First-principles data

Compound  Space group  Case  experiment  Method  Remark  Result
zincblende magnesium telluride  -  -  band gap 3.67 eV (2 K)  HSE12  -  calculated smallest valence-to-conduction band gap at the same k-point 3.521 eV
Pb2SnS2Te  P3m1  -  -  LDA  doubtful: the gap is so narrow that the bands may be crossed or inverted  calculated smallest valence-to-conduction band gap at the same k-point 0.133 eV
B6AsP3Sb2  P1  -  -  HSE12s  -  calculated smallest valence-to-conduction band gap at the same k-point 1.496 eV
YAlCO  R-3m  -  -  HSE06  -  calculated smallest valence-to-conduction band gap at the same k-point 1.967 eV
wurtzite boron monophosphide  -  -  BP (F-43m): smallest direct gap 4.25 eV (film, photo- and electroreflectance)  GFN1-xTB (tight binding)  -  calculated smallest valence-to-conduction band gap at the same k-point 2.622 eV
Na3HF2  P-3m1  -  -  HSE06  -  calculated smallest valence-to-conduction band gap at the same k-point 6.518 eV; hole eff. mass (directional harmonic avg.) 1.708 m_0
CaAl2C2  P-3m1  -  -  HSE06  -  calculated smallest valence-to-conduction band gap at the same k-point 2.770 eV
thallous iodide  Fm-3m  -  TlI (Cmcm): band gap 2.8 eV  DD-r2SCANH  -  calculated smallest valence-to-conduction band gap at the same k-point 3.329 eV
Y2AlInO6  P21/c  -  -  PBEsol  -  calculated smallest valence-to-conduction band gap at the same k-point 4.115 eV
BaAg2SiSe4  I222  -  -  HSE06  -  calculated smallest valence-to-conduction band gap at the same k-point 1.734 eV
Be2Cd2STe3  Pmm2  -  -  BLYP+D4  -  calculated smallest valence-to-conduction band gap at the same k-point 1.081 eV
β-SrGeP2O8  -  under uniaxial strain of -1% in the [010] direction  -  RS-DDH  -  calculated smallest valence-to-conduction band gap at the same k-point 8.497 eV
Ga4Al3P3Sb4  R3m  -  -  HSEsol  -  calculated smallest valence-to-conduction band gap at the same k-point 0.191 eV
HfPb2GeO8  Cmm2  at the lattice parameters of HfSn2GeO8  -  revTPSS  -  calculated smallest valence-to-conduction band gap at the same k-point 1.087 eV
TiPt2S2Se4  C2/m  -  -  HSE06+D3(BJ)  -  calculated smallest valence-to-conduction band gap at the same k-point 0.548 eV; Hill shear modulus 32.86 GPa; VRH-averaged elastic modulus E 81.64 GPa; VRH Poisson's ratio 0.242
Hf2TiGeC4  P3m1  -  -  B3LYP  -  calculated smallest valence-to-conduction band gap at the same k-point 2.451 eV
Hf2N2Se  P-3m1  -  -  HSE06  -  calculated smallest valence-to-conduction band gap at the same k-point 2.816 eV
Cu2ZnSiS2Te2  C2  -0.75% isotropic strain within the (001) plane  -  HSE06  -  calculated smallest valence-to-conduction band gap at the same k-point 1.796 eV; total energy per atom referenced to zero strain 0.786 meV atom⁻¹; mean in-plane stress (negative in compression) -0.758 GPa
germanium ditelluride  Fdd2  -1.5% isotropic strain within the (001) plane  -  HSE06  -  calculated smallest valence-to-conduction band gap at the same k-point 1.327 eV
Te2O3F2  P-1  +2% isotropic strain within the (001) plane  -  r2SCAN+D3(BJ)  -  calculated smallest valence-to-conduction band gap at the same k-point 4.027 eV
Ag2HgGeTeSSe2  P1  -  -  r2SCAN  -  calculated smallest valence-to-conduction band gap at the same k-point 0.332 eV
SrMg2AsBi  P3m1  -  -  WC  -  calculated smallest valence-to-conduction band gap at the same k-point 0.442 eV
Cd3PBrI2  Pm  under uniaxial strain of -1.5% in the [010] direction  -  HSE06  -  calculated smallest valence-to-conduction band gap at the same k-point 2.049 eV
Na3TaS2Se2  Fmm2  -  -  r2SCANh  -  calculated smallest valence-to-conduction band gap at the same k-point 2.794 eV